When CuAu3Ag8 (space group C2/m) is calculated with DFT-r2SCAN, the density is 12.44 g/cm³, the mean distance to the nearest neighbour is 2.815 Å, the lattice constant a is 9.516 Å, the lattice constant b is 8.567 Å, the lattice constant c is 5.031 Å and the β of the conventional cell is 98.91 °.

When TaRu5Al4 (space group P4/mmm) is calculated with DFT-r2SCAN, the lowest optical phonon at the zone centre (negative if imaginary) is 69.69 cm⁻¹.

We ran DFT (LDA) on H2 Sr1 (space group #225) and found that its volume is 15.7 Å³/atom. As measured, H2 Sr1 (Pnma) has a volume of 14.93 Å³/atom (293 K, diffraction).

When Al4 N1 P2 Sb1 (space group #115) ((110) plane strained biaxially by +1.6%) is calculated with DFT-PBEsol, the energy relative to the unstrained cell is 4.218 meV/atom, the mean in-plane stress, positive in tension is 2.165 GPa and the density of states within about 0.2 eV of the Fermi level is 0.056 states/eV per atom.

We ran DD-PBE0 on GaAlB2N4 (space group Amm2) (+1.6% biaxial strain in the (001) plane) and found that its calculated band gap is 4.64 eV.

When As2 Ga3 In3 Sb4 (space group #156) (in the In3Al3As2Sb4 lattice) is calculated with SevenNet-l3i5 (machine-learned potential) (remark: without LO-TO splitting), the highest zone-center phonon frequency is 201 cm-1.

When P1 Rb1 Zn1 (space group #194) is calculated with PET-OMat-S (machine-learned potential), the bulk modulus is 35 GPa.

When Ga1 Hf1 Ni2 (space group #71) is calculated with DFT-PBEsol, the calculated band gap is 0.00 eV.

When Mo1 N2 Ta1 (space group #150) is calculated with PET-OMAD-S (machine-learned potential), the elastic constant C44 is 156.3 GPa, the Poisson's ratio (Hill average) is 0.329, the longitudinal speed of sound in a polycrystal is 6.368 km/s, the transverse speed of sound in a polycrystal is 3.215 km/s and the elastic Debye temperature is 483.7 K.

We ran DFT-r2SCAN on Bi1 Mg1 Na1 (space group #216) and found that its mean electron effective mass is 0.04 m_e.

We ran DFT-PBEsol on C1 Ge1 Si1 Sn1 (space group #160) (remark: without LO-TO splitting) and found that its highest zone-center phonon frequency is 715 cm-1.

We ran DFT-PBEsol on Al1 Ga1 N3 Sc1 (space group #156) (remark: without LO-TO splitting) and found that its highest zone-center phonon frequency is 703 cm-1.